First-principles data

Within rev-vdW-DF2, Li1 N3 Si2 (space group Cmc21) is found to have a magnetic moment of 0.00 μ_B/atom.
Within r2SCAN, La4 O4 Po1 Se1 (space group P4/mmm) is found to have a magnetic moment of 0.00 μ_B/atom.
Within r2SCAN, Al1 Be2 Li1 S4 (space group I-4) is found to have a magnetic moment of 0.00 μ_B/atom.
Sr2CrOsO6 (space group R-3) was studied in r2SCAN, where its magnetic moment equals 0.00 μ_B/atom. As measured, Sr2CrOsO6 (R-3) has a saturation moment per atom of 0.022 μB (polycrystal, 4.5 K, vibrating-sample magnetometry up to 35 T).
Within PBEsol, Mg3Pd3GeSb2 (space group Imm2) is found to have a magnetic moment of 0.00 μ_B/atom.
BaHgAsH (space group R3m) was studied in HSE06, where its magnetic moment equals 0.00 μ_B/atom.
Within r2SCAN, K2 O2 Pb1 (space group P-1) is found to have a magnetic moment of 0.00 μ_B/atom.
Cs2 H4 Sr1 (space group I4/mmm) was studied in r2SCAN+rVV10, where its magnetic moment equals 0.00 μ_B/atom.
Within BEEF-vdW, Ca1 P1 Rh1 (space group Pnma) is found to have a magnetic moment of 0.00 μ_B/atom.
Within r2SCAN, Fe2 Ga1 Mn1 (space group P4/mmm) is found to have a magnetic moment of 2.04 μ_B/atom.
CaLa2Si (space group Pnma) was studied in PBE, where its magnetic moment equals 0.00 μ_B/atom.
KCoO2 (space group P63/mmc) was studied in r2SCAN+rVV10, where its magnetic moment equals 0.00 μ_B/atom.
Rb1 Sm1 Te2 (space group R-3m) was studied in r2SCAN+rVV10 (remark: 4f moments left out), where its magnetic moment equals 0.00 μ_B/atom.
RaGe(BO3)2 (space group R-3) was studied in r2SCAN, where its magnetic moment equals 0.00 μ_B/atom.
Within HSE06, Cd1 O6 Sb2 (space group P-31m) is found to have a magnetic moment of 0.00 μ_B/atom.
Within r2SCANh, As4 In1 Li1 Si2 (space group I-4) is found to have a magnetic moment of 0.00 μ_B/atom.